First-principles data

| formula | space group | case | observed | theory | remark | result |
|---|---|---|---|---|---|---|
| theta-alumina | - | temperature: 300 | Al2O3 (alumina): thermal conductivity = 30 W/(m K) (ceramic, 298 K) | Boltzmann equation in the hybrid HSE06 | - | average lattice thermal conductivity at 300 K (HSE06) 36.89 W m⁻¹ K⁻¹; lowest directional lattice thermal conductivity at 300 K from the Boltzmann transport equation with HSE06 27.42 W m⁻¹ K⁻¹; κ_L anisotropy (max/min) at 300 K from the HSE06 phonon BTE 1.78; HSE06 mean relative line width of the phonon modes at 300 K from the Peierls-Boltzmann equation 0.73 %; relative coherence contribution to the lattice thermal conductivity at 300 K (BTE, HSE06) 1.22 % |
| Bi3In3Se8 | R-3m, #166 | - | - | r2SCAN+rVV10 | - | intermediate-to-maximum principal plasma frequency ratio 1; integrated solar absorptance A_sol of an optically flat surface 65 %; visible light transmittance of a film 10 nm thick 42 %; −ε_1/ε_2 at 633 nm 0.00; reflectance R at λ = 633 nm 35 %; difference in reflectivity between polarization directions at a wavelength of 633 nm 0 points |
| ThAuSi | P-6m2, #187 | - | - | r2SCAN | - | heat of formation -0.85 eV per atom |
| LiYSiO4 | P21/c, #14 | - | - | HSE06 | - | κ_lat (a axis, 300 K, HSE06 BTE) 7.77 W m⁻¹ K⁻¹; b-axis lattice thermal conductivity at 300 K (HSE06, phonon BTE) 6.53 W m⁻¹ K⁻¹; c-axis κ_l at T = 300 K obtained by solving the BTE at the HSE06 level 5.62 W m⁻¹ K⁻¹; HSE06 BTE mean free path Λ_50 at 50% thermal conductivity accumulation at 300 K 40.0 nm; Tr(κ_L)/3 of the isotope-pure crystal at 300 K from the phonon Boltzmann equation with HSE06 6.53 W m⁻¹ K⁻¹; four-phonon scattering fraction for heat-carrying phonons at 300 K (BTE, HSE06) 4.0 % |
| Ca3In2O6 | Pmc21, #26 | - | - | r2SCAN with independent particles and HSE06's gap, where absorption reaches 1 per μm | - | photon energy at α = 1 × 10⁴ cm⁻¹ 4.13 eV |
| BiSbSe3 | Pnma, #62 | - | - | HSE06 with spin-orbit coupling where it matters, at 300 K | - | density of states effective mass of holes calculated with the HSE06 hybrid functional 2.79 m_0 |
| sarcopside Fe3(PO4)2 | P21/c | - | refractive index = 1.675 (sarcopside, at 589 nm, least principal value, natural mineral) | PBEsol+DMFT at 600 K with no U on the anions, paramagnetic, at long wavelengths | - | long-wavelength index of refraction from dynamical mean-field theory 1.738 |
| YIn(PO4)2 | I-4m2, #119 | - | - | r2SCAN | - | volume 11.5 A^3/atom |
| Ga2Se5 | I4/m | (121) surface | - | r2SCAN | - | specific surface energy 0.23 J/m^2 |
| TiOF (titanium(III) oxyfluoride) | P4/mmm, #123 | - | - | r2SCAN+D4, from the optical spectrum | - | ħω_p (Drude) 4.89 eV |
| gamma-gallium selenide(0001) surface | - | - | - | r2SCAN+rVV10 | - | specific surface energy 0.13 J/m^2 |
| CaZnSn2As4 | I-4, #82 | - | - | r2SCAN+rVV10 | - | phononic thermal conductivity κ_ph parallel to the crystallographic a axis at 300 K from the BTE at the r2SCAN level 1.67 W m⁻¹ K⁻¹; κ_ph(300 K) parallel to b from the Peierls–Boltzmann equation at the r²SCAN level 1.67 W m⁻¹ K⁻¹; lattice thermal conductivity along [001] at 300 K obtained by solving the BTE with r2SCAN force constants 1.45 W m⁻¹ K⁻¹; cutoff MFP giving half of the total lattice thermal conductivity at 300 K by the BTE with the r2SCAN meta-GGA 7.0 nm; isotopically pure average lattice thermal conductivity at 300 K (r2SCAN, BTE) 1.60 W m⁻¹ K⁻¹; 4-phonon to total scattering rate ratio for heat-carrying modes (phonon BTE, r2SCAN, 300 K) 13.2 % |
| MnPd3Ge2 | Pmc21, #26 | - | - | r2SCAN | - | net spin moment 0.67 Bohr magnetons per atom |
| ScCoNiSi3(001) surface | I4/mmm, #139 | without spin polarization | - | r2SCAN | - | specific surface energy 1.92 J/m^2 |
| Mg2Hg | Pnma, #62 | - | - | Meep, on r2SCAN | - | wire-grid polarizer extinction ratio at 365 nm 24.6 dB; wire-grid transmission for the passed polarisation at 365 nm 79 % |
| Sc4SbTe4 | C2/m | - | - | Ziman's formula (on r2SCAN's electron-phonon coupling, with PBEsol's spin-orbit correction) | - | d ln ρ_e-ph/dT at T = 300 K (r2SCAN, SOC-corrected where applicable) 0.363 % per K |
| Zr2Zn(102) surface | I4/mmm, #139 | - | - | r2SCAN+rVV10 | - | specific surface energy 2.04 J/m^2 |
| post-titanite CaGe2O5(100) surface | - | - | - | r2SCAN | - | specific surface energy 1.18 J/m^2 |
| Magnéli phase tetravanadium heptoxide | - | - | band gap = 0.15 eV | HSEsol | - | theoretical minimum direct band gap 1.47 eV; density ρ 4.87 g/cm^3; energy relative to the most stable decomposition products 12 meV per atom |
| BaBiO(BO3) | Pnma | - | - | r2SCAN+rVV10 | - | K_0 60 GPa |
| Ba3ZnTa2O9 | P-3m1 | - | - | r2SCANh | - | heat of formation -3.12 eV per atom |
| cubic zirconium vanadate | Pa-3, #205 | - | - | r2SCAN+U with independent particles and r2SCAN+U's gap | - | Abbe's number 9.0; polarization anisotropy of the absorption onset 0.00 eV; independent-particle electronic dielectric constant 4.25; α(589 nm) 0.00 per μm; photovoltaic efficiency limit for an absorber thickness of 30 nm 1.4 % |
| BaMg5As4 | P-3m1, #164 | temperature: 300 | - | HSE06 | - | phonon thermal conductivity in the direction of highest conductivity at 300 K from HSE06 Boltzmann transport calculations 1.47 W m⁻¹ K⁻¹; Tr(κ_L)/3 of the isotope-pure crystal at 300 K from the phonon Boltzmann equation with HSE06 1.47 W m⁻¹ K⁻¹; four-phonon scattering fraction for heat-carrying phonons at 300 K (BTE, HSE06) 16.4 %; HSE06 BTE mean free path Λ_50 at 50% thermal conductivity accumulation at 300 K 6.6 nm; κ_lat (a axis, 300 K, HSE06 BTE) 1.47 W m⁻¹ K⁻¹; b-axis lattice thermal conductivity at 300 K (HSE06, phonon BTE) 1.47 W m⁻¹ K⁻¹ |
| AgMg2AlTe4 | I-4 | - | - | r2SCAN+rVV10 | - | density ρ 4.53 g/cm^3; energy relative to the most stable decomposition products 13 meV per atom; E_coh per atom 3.27 eV per atom |
| MgIn10O16 | R3m, #160 | - | - | r2SCAN | - | K_0 138 GPa |
| double perovskite Ca2InTaO6 | - | - | - | r2SCAN, from the elastic constants | - | longitudinal elastic wave velocity of the polycrystalline aggregate 6.65 km s⁻¹; transverse elastic wave velocity v_t of the polycrystalline material 3.67 km s⁻¹; Debye characteristic temperature from elastic data 525 K |
| LiGaMo2O8 | P-1, #2 | - | volume = 12.93 Å³/atom (293 K, diffraction) | r2SCAN | - | volume 13.0 A^3/atom |
| orthorhombic silicon diphosphide | Pbam, #55 | - | SiP2 (Pa-3): volume = 15.36 Å³/atom (diffraction) | r2SCAN+rVV10 | - | volume 20.7 A^3/atom |
| Nb2Co | I4/mcm, #140 | - | - | r2SCAN | - | theoretical VBM–CBM gap 0.00 eV |
| UNi4P2 | P42/mnm, #136 | - | - | r2SCAN, harmonic | - | maximum phonon energy ħω_max (r²SCAN) 372 cm⁻¹; r2SCAN minimum phonon frequency ω_min over cell-doubling modes (< 0 if imaginary) 65 cm⁻¹; upper-to-lower edge frequency ratio of the lowest phonon band gap (r2SCAN, 1 if no gap) 1.09; volumetric heat capacity at 298 K in the harmonic approximation (r2SCAN) 2.942 MJ/(m³·K) |
| Sb2TeSe2 | R-3m | - | - | r2SCAN+D3 | - | K_0 33 GPa |
| ZnBe2S3 | Fdd2, #43 | - | - | r2SCAN | without LO-TO splitting | highest optical phonon frequency at Γ 606 cm⁻¹ |